Simulation summary

HSEsol run on B2 AlNi finished: energy of formation = -0.76 eV per atom [experimental value: formation enthalpy = -121 kJ/mol]
DFT-r2SCAN run on Au2V [Cmcm] finished: energy of formation = -0.17 eV per atom
DFT-r2SCAN run on Ni3Si [Pm-3m] finished: elastic constant C44 = 152 GPa, elastic constant C66 = 152 GPa
optB86b-vdW run on YbP [Fm-3m] finished: net moment = 0.00 μB per atom
vdW-DF-cx run on beta-CSi finished: volume = 10.4 Å³ per atom [experimental value: volume = 10.35 Å³/atom (diffraction)]
HSEsol run on KCu3S2 [C2/m] finished: lattice constant a = 14.566 Å, lattice constant b = 3.869 Å, lattice constant c = 8.131 Å, cell angle β = 113.50 degrees [experimental value: a = 14.773, b = 3.946, c = 8.182 Å (single crystal, X-ray diffraction, on the paper's own axes)]
BEEF-vdW run on rock-salt CaSe finished: isotropic shear modulus = 31.6 GPa, isotropic Young's modulus = 76.9 GPa, isotropic Poisson's ratio = 0.216, elastic constant C11 = 97.5 GPa, elastic constant C12 = 19.1 GPa, elastic constant C13 = 19.1 GPa
BEEF-vdW run on rhombohedral AgO3Ta [R3c] finished: energy of formation = -2.02 eV per atom